Calculated properties

Within HSE06, the (11-20) surface of GaAlPAs in P3m1 (7.8 Å film) is found to have a calculated lowest direct bandgap of 2.488 eV.
Within MS1, the (110) surface of Fr2PdH6 in Fm-3m (6.4 Å film) is found to have a calculated lowest direct bandgap of 4.238 eV.
Within LDA, Li2TlAsI6 in R-3, no. 148 is found to have a calculated lowest direct bandgap of 2.101 eV.
Within GW (G0W0 from r²SCAN), the (001) surface of LaBrI2 in P21/m (7.5 Å film) is found to have a calculated lowest direct bandgap of 5.685 eV.
Within r²SCAN, the (010) surface of Na2HgF4 (sodium mercury fluoride) in C2/m, no. 12 (6.8 Å film) is found to have a calculated lowest direct bandgap of 2.996 eV.
Within vdW-DF-cx, a sheet of GaS2 (gallium sulfide) in P-1, no. 2 (1 layer) is found to have a calculated lowest direct bandgap of 1.111 eV.
The (11-20) surface of Cd2HgSe2Te in P3m1, no. 156 (4.4 Å film) was studied in HSE06, where its calculated lowest direct bandgap equals 2.488 eV.
Within HSE06, the (110) surface of SnSSe in F-43m, no. 216 (9.4 Å film) is found to have a calculated lowest direct bandgap of 1.331 eV.
In2AlN3 (indium aluminum nitride) in P-3m1, no. 164 was studied in HISS, where its calculated lowest direct bandgap equals 3.128 eV.
The (11-20) surface of CsScCdCl6 (cesium scandium cadmium chloride) in P312, no. 149 (6.7 Å film) was studied in HSE06, where its calculated lowest direct bandgap equals 5.209 eV.
The (100) surface of alpha-TeO2 in P41212, no. 92 (7.3 Å film) was studied in r²SCAN, where its calculated lowest direct bandgap equals 3.536 eV. As measured, bulk TeO2 (alpha-TeO2 (paratellurite), P41212) has a smallest direct gap of 3.79 eV (powder, diffuse reflectance spectroscopy).
The (10-10) surface of Cs3F2Cl in P-3m1, no. 164 (3.8 Å film) was studied in HSE06, where its calculated lowest direct bandgap equals 5.451 eV.
The (110) surface of Ag2ZnF5 (silver zinc fluoride) in Cmcm, no. 63 (8.0 Å film) was studied in r²SCAN (remark: doubtful: the gap is so narrow that the bands may be crossed or inverted), where its calculated lowest direct bandgap equals 0.099 eV.
InAs (indium arsenide) in P42/mnm, no. 136 was studied in HSE06, where its calculated lowest direct bandgap equals 0.481 eV. Experimentally, InAs (cubic, F-43m) has a band gap of 0.36 eV (300 K).
ScGa2AlO6 (scandium gallium aluminum oxide) in C2/c, no. 15 was studied in BEEF-vdW, where its calculated lowest direct bandgap equals 3.476 eV.
CdZn2S2Se in P63mc, no. 186 was studied in HSE06, where its calculated lowest direct bandgap equals 2.406 eV.